crystal	space group	case	method	remark	result	experimental value
TiAs<sub>2</sub> (110) surface	Pnnm	another cut	r2SCAN	-	surface energy γ 0.88 J/m^2	-
Os3Au/Ru(0001) at −1% strain, 300 °C, 10000 Pa	-	-	our DFT code (PBE)	counted from water less hydrogen	energy of adsorbed oxygen -0.21 eV	-
NaLiCaI<sub>4</sub>	P2/m	-	r²SCAN+U ΔSCF estimate, scaled to measurement (by force constants at a structure that a learned potential relaxed and DFT didn't)	-	predicted 5d → 4f emission energy E<sub>em</sub> of Eu²⁺ 2.69 eV	-
AlP doped to 10^16.4 cm⁻³ with germanium, grown at 550 °C in 10^−3.5 bar of hydrogen with the anion chemical potential a fraction 0 of the way from the anion-poor to the anion-rich limit, and subsequently annealed at 350 °C	-	-	our DFT code (r²SCAN)	-	base-10 logarithm of the hole concentration per cm³ 11.98; log10 of the number of compensating elementary charges per cm³ 14.31; base-10 logarithm of the equilibrium solubility in cm⁻³ 16.25; supersaturation of the dopant 0.0368 eV	-
LuAlCO (01-12) surface	R-3m	-	r2SCAN	-	ionization energy 3.56 eV	-
GaSb doped to 10^20.37 cm⁻³ with beryllium, grown at 400 °C in 10^−1 bar of hydrogen with the anion chemical potential a fraction 1 of the way from the anion-poor to the anion-rich limit, and subsequently annealed at 400 °C	-	-	VASP (PBEsol)	-	base-10 logarithm of the hole concentration per cm³ 20.37; acceptor ionization energy 0.0100 eV; supersaturation of the dopant 0.0434 eV	-
SrLaSb (001) surface	I4/mmm	-	RPBE	-	adsorption energy of intact NH<sub>3</sub> (RPBE) -0.55 eV	-
Ag3TeI	R3	-	r²SCAN+rVV10	-	formation energy -0.13 eV/atom	-
ScPS<sub>4</sub>	P-1	-	HSE06	-	calculated minimum direct energy gap 2.89 eV	-
TlPb<sub>2</sub>F<sub>7</sub>	C2/m	-	r2SCAN	-	high-frequency dielectric constant ε<sub>∞</sub> (r2SCAN) 3.19	-
K5LiSc6Cl12F12	P21	(001) surface	r2SCAN	-	surface energy γ 0.24 J/m^2	-
LuBiO<sub>4</sub>	P4/nbm	-	r²SCAN+rVV10	-	formation energy -2.26 eV/atom	-
RhSiTe	P-3m1	-	r²SCAN+D4	-	density 6.97 g cm⁻³; electronic density of states at the Fermi level N(E<sub>F</sub>) 0.546 per eV per atom	-
silver deposited at 0.05 monolayers per second on the (100) face of silver at 260 K and +2% strain	-	-	PBE barriers and bonds in kinetic Monte Carlo	-	decimal logarithm of the island density per square centimetre 12.81; proportion of seed left uncovered after 1 monolayers 6.02 %	-
Y<sub>2</sub>RuGa (101) surface	P4/mmm	-	r²SCAN+rVV10	perhaps lowered by a distortion	surface energy γ 1.62 J/m^2	-
CdGa<sub>2</sub>O<sub>4</sub> spinel	-	-	HSE06	-	calculated minimum direct energy gap 3.50 eV	band gap = 3.5 eV (powder, diffuse reflectance)
GaSb with 20% GaAs, doped with 10^19 cm⁻³ Zn, grown at 450 °C with anion share 0.3	-	-	VASP (PBEsol with hybrid band edges)	-	base-10 logarithm of the hole concentration per cm³ 19.00; log10 of the number of compensating elementary charges per cm³ 13.59; supersaturation of the dopant -0.231 eV	-
NbRuBi (001) surface	I4/mmm	-	r²SCAN+rVV10	-	surface energy γ 0.23 J/m^2	-
AgAl<sub>5</sub>S<sub>8</sub>	F-43m	-	HSE06	-	calculated minimum direct energy gap 2.43 eV	-
YIr2Si2	I4/mmm	-	r2SCAN	-	magnetization M 0.00 μB per atom	-
PbSbF5	Pbcm	-	r2SCAN	-	density 6.22 g cm⁻³; decomposition energy ΔE<sub>d</sub> (compound minus competing phases) -29 meV per atom; cohesive energy 3.94 eV/atom	-
heavily gallium-doped germanium layer (1×10²⁰ cm⁻³, starting thickness 30 nm) on phosphorus-doped material (1×10¹⁷ cm⁻³) after a 55 s hold at 680 °C	-	-	r²SCAN solubilities by mass action, with pair-diffusion equations	-	active surface doping concentration 10.0 10¹⁹ cm⁻³	-
Ba(OH)2	Pnma	(001) surface	r²SCAN+rVV10	-	surface energy γ 0.47 J/m^2	-
Cs2SbF5	Cmcm	-	r2SCAN	-	G 11 GPa; modulus of elasticity 29 GPa	-
Tl<sub>2</sub>Zn<sub>3</sub>Ga<sub>4</sub>S<sub>12</sub>	I-4	-	r²SCAN+rVV10	-	density 4.60 g cm⁻³; decomposition energy ΔE<sub>d</sub> (compound minus competing phases) 51 meV per atom; cohesive energy 3.52 eV/atom	-
Ti/1-layer BeTe/Si(110) heterostructure	-	-	our DFT code (LDA)	-	electron Schottky barrier 0.855 eV; work of separation 1.67 J/m^2; Fermi-level pinning slope S 0.14	-
ThNb<sub>2</sub>N<sub>4</sub>	C2/m	-	r2SCAN	-	formation energy -1.33 eV/atom	-
900 °C-grown Si with 10^19.25/cm³ Ga doping	-	-	HSE (25% exact exchange in Si, 33% in Ge) defect energies with mass action	-	base-10 logarithm of the hole concentration per cm³ 19.25; base-10 logarithm of the equilibrium solubility in cm⁻³ 19.50; supersaturation of the dopant -0.111 eV	-
Mg<sub>3</sub>Rh<sub>8</sub>Tl<sub>4</sub>Sn<sub>3</sub>	R-3m	-	r2SCAN	-	formation energy -0.37 eV/atom	-
MgCu2	Fd-3m	(111) surface	learned potential, on a structure that it relaxed and DFT didn't	-	hydrogen adatom adsorption energy E<sub>ad</sub> predicted by an ML potential on its own relaxed structure -0.46 eV; MLIP adsorption energy of CH<sub>3</sub> (MLIP-relaxed structure) 0.54 eV; MLP-predicted E<sub>ad</sub> of H minus that of CH<sub>3</sub> on the MLP-relaxed structure -0.99 eV	-
CrCo<sub>3</sub>	Pm-3m	no spin	PBE	-	calculated bandgap energy 0.00 eV	-
Ti<sub>6</sub>N<sub>7</sub>	Cmmm	-	r2SCAN	-	magnetization M 0.00 μB per atom	-